First-principles data

Crystal & Space group & measured & Method & Volume [Å³/atom] \\
\hline
Tl₂PdCl₆ & Fm-3m & - & r2SCAN+rVV10 & 25.1 \\
huntite-type yttrium iron borate & R32 & - & r2SCAN+U & 10.0 \\
BaIr2P2 & C2/c & BaIr2P2 (I4/mmm): volume 19.58 Å³/atom (diffraction) & DFT (r2SCAN) & 20.0 \\
AgSb₂F₁₁ & I4/mcm & - & DFT (r2SCAN) & 15.6 \\
RbAm(NH₂)₃ & C2/c & - & DFT (r2SCAN) & 13.0 \\
Fe₃In₂S₂ & R-3m & - & DFT (r2SCAN) & 17.1 \\
La₃Pd₂In₃ & P-62m & - & DFT (r2SCAN) & 26.6 \\
Y₃AgAl₂ & P4/mmm & - & DFT (r2SCAN) & 23.6 \\
Sr₂MnRh₄Sn₃ & P-4m2 & - & DFT (r2SCAN) & 21.5 \\
Ba₃Pd₂ & R-3 & - & DFT (r2SCAN) & 35.7 \\
GaTiV3Se8 & R3m & - & DFT (r2SCAN) & 21.4 \\
Sr2Eu2Sb2O & I4/mmm & - & r2SCAN+rVV10 & 29.1 \\